## Nb₆OsPt (space group #200)
DFT (r2SCAN) results
volume: 17.2 Å³/atom

## BaHgIn (space group #44)
DFT (r2SCAN) results
volume: 32.1 Å³/atom

## Cs3AgSn4 (space group Ama2)
DFT (PBE) results
volume: 47.6 Å³/atom

## cubic perovskite KVF₃
PBE0 results
volume: 14.2 Å³/atom
observed: volume = 14.10 Å³/atom (diffraction)

## CoF₂ (space group #122)
r2SCAN+U results
volume: 25.1 Å³/atom
observed: CoF2 (P42/mnm): volume = 11.68 Å³/atom (diffraction)

## FeSe (space group #129)
DFT (r2SCAN) results
volume: 22.3 Å³/atom
observed: volume = 19.66 Å³/atom (295 K, diffraction)

## Rb2CoFeO4 (space group C2)
r2SCAN+U results
volume: 16.5 Å³/atom

## Ti₃O (space group #71)
DFT (r2SCAN) results
volume: 13.6 Å³/atom
observed: Ti3O (P-31c): volume = 13.72 Å³/atom (diffraction)

## Ba₂DyNbO₆ (space group #225)
r2SCANh results
volume: 15.0 Å³/atom

## NaMnF3 (space group Fdd2)
r2SCAN+U results
volume: 14.4 Å³/atom
observed: NaMnF3 (Pnma): volume = 12.76 Å³/atom (diffraction)

## CeVB3 (space group P21/m)
DFT (r2SCAN) results
volume: 10.9 Å³/atom

## PdPtSi (space group #119)
DFT (r2SCAN) results
volume: 15.3 Å³/atom

## Cu₄Mn₅F₁₈ (space group #14)
DFT (r2SCAN) results
volume: 12.3 Å³/atom

## TiMo3Mn2B4 (space group Amm2)
DFT (r2SCAN) results
volume: 10.7 Å³/atom

## PbSn5O6 (space group P4mm)
hybrid DFT (HSE06) results
volume: 18.8 Å³/atom

## ReS₂Br₈ (space group #12)
r2SCAN+rVV10 results
volume: 28.4 Å³/atom

## Fe₂Ni₅Si (space group #123)
DFT (r2SCAN) results
volume: 10.8 Å³/atom

## Li₂NiCoO₄ (space group #2)
r2SCAN+U results
volume: 8.2 Å³/atom

## Cu₂Hg₃S₄ (space group #2)
r2SCAN+rVV10 results
volume: 20.3 Å³/atom

## T′-La₂CuO₄
DFT (r2SCAN) results
volume: 14.5 Å³/atom
observed: La2CuO4 (Cmce): volume = 13.58 Å³/atom (diffraction)

## Ga₂Se₂S (space group #44)
r2SCAN+D4 results
volume: 23.8 Å³/atom

## K₃₅F₃₉ (space group #139)
r2SCAN+rVV10 results
volume: 18.3 Å³/atom

## HfVC (space group #129)
DFT (r2SCAN) results
volume: 13.3 Å³/atom

## Cs₂NiPdF₆ (space group #139)
r2SCAN+U results
volume: 17.1 Å³/atom

## Rb₃As₇ (space group #4)
r2SCAN+rVV10 results
volume: 33.2 Å³/atom
observed: Rb3As7 (P21/c): volume = 33.38 Å³/atom (diffraction)

## Mn₄Rh₃Te₄ (space group #121)
r2SCAN+rVV10 results
volume: 20.1 Å³/atom

## LaPt₂In (space group #194)
DFT (r2SCAN) results
volume: 22.0 Å³/atom

## CsN3 (space group C2/m)
DFT (r2SCAN) results
volume: 21.3 Å³/atom

## KLi2TlCl4 (space group I422)
r2SCAN+rVV10 results
volume: 23.0 Å³/atom

## NiSi (space group #59)
DFT (r2SCAN) results
volume: 11.3 Å³/atom
observed: NiSi (Pnma): volume = 12.15 Å³/atom (diffraction)

## AsF3 (space group P213)
r2SCAN+D4 results
volume: 18.5 Å³/atom

## BiCdO2I (space group P21/m)
hybrid DFT (HSE06) results
volume: 23.5 Å³/atom